Crystal	Symmetry	lab value	Theory	Result
monoclinic ThZrN$_{2}$Te	P2$_{1}$/m	-	r2SCAN meta-GGA	nearest neighbours (Zr–N) 2.08 Å; nearest neighbours (Th–N) 2.33 Å; nearest neighbours (Zr–Te) 3.02 Å
Ni3B7O13Cl	F-43c	-	r2SCAN+U	computed band gap 3.4 eV
ZnMn2GaO6	P1	-	r2SCAN+U	other spins edge below the valence band top 1.19 eV; other spins edge above the conduction band bottom 2.00 eV
YMnO3	P63cm	Curie-Weiss temperature -417 K (fitted from 300 to 400 K, by magnetic susceptibility, on a polycrystal)	r2SCAN+U	Curie Weiss temperature -89 K